According to a hybrid's calculation of manganese's light (HSE06 ΔSCF on r2SCAN+U's structure, scaled to measurement), CsMgCl3 (P63/mmc) has an emission energy E_em of Mn²⁺ of 1.823 eV.